Simulation summary

Calculations on NiFe (R-3m) with LDA yield a net spin moment of 1.52 Bohr magnetons per atom. In experiments on Fe0.5Ni0.5 (alloy, Fm-3m), the saturation moment per atom is 1.69 μB (experimental value quoted from Swartzendruber et al.).
With PBEsol, we obtain for the (001) surface of MnAs (Pnma) (11.9 Å film) a net spin moment of 0.97 Bohr magnetons per atom.